Sr2SbBr, (001) film, about 10 Å thick ({100} on the underlying cubic axes), with Bi for the outermost Sb / HSE06 / ionization potential 4.17 eV
tetragonal ordered Hf0.2Ti0.8N in I4/mmm / AM05 (remark: doubtful: it includes the strain energy of another functional's geometry) / energy of formation -2.03 eV per atom
tetragonal B2CS in I-42d, (110) surface plane, film 5.8 angstroms in thickness / GW (G₀W₀@PBEsol) / theoretical smallest direct gap 2.572 eV
trigonal Pt4S4Se6Ti in P3m1, neutral Pt-on-Se antisite defect (site 3 of 6), 45-atom supercell, referenced to the pure elements / HSE06+D3(BJ) (remark: doubtful: it includes the strain energy of another functional's geometry) / defect formation energy 1.16 eV
MnBiSe2Br in Pnma, (001) surface, 12.7 Å film / r²SCAN+rVV10 (remark: not the ground state) / electron affinity 3.99 eV
trigonal K4O12Zr5 in P-3m1, substitutional Cs impurity at the K site (site 2 of 2), 1 of 8 replaced / r²SCAN / substitution energy 0.73 eV
tetragonal MgRh2W in P4/mmm, (110) surface plane, film 6.1 angstroms in thickness / PBEsol / density of states within about 0.2 eV of the Fermi level 0.691 states/eV per atom
orthorhombic BaF8Mo2 in Immm, (010) surface plane, film 8.3 angstroms in thickness / r²SCAN (remark: not the ground state) / surface energy 0.13 J/m²
hexagonal zirconium nitride in P-62m / PBEsol / volume 12.9 Å³ per atom [experiment: ZrN (Fm-3m): volume = 11.99 Å³/atom (diffraction)]
monoclinic CsIn2O2Rb in Cm, neutral missing In atom (site 2 of 2), 36-atom supercell, referenced to the pure elements / r²SCAN+rVV10 (remark: doubtful: it includes the strain energy of another functional's geometry) / defect formation energy 1.69 eV
tetragonal Al5Cu in P4/mmm, (101) surface plane, film 5.4 angstroms in thickness / HSE06 (remark: doubtful: it includes the strain energy of another functional's geometry) / surface energy 1.05 J/m²
monoclinic Au4Ti in C2/m, substitutional Cd impurity at the Au site, 1 of 24 replaced / r²SCAN / lattice constant a 9.263 Å / lattice constant b 4.008 Å / lattice constant c 6.519 Å / mean distance from the doped site to its 12 nearest neighbours 2.909 Å / change in volume per atom 0.621 %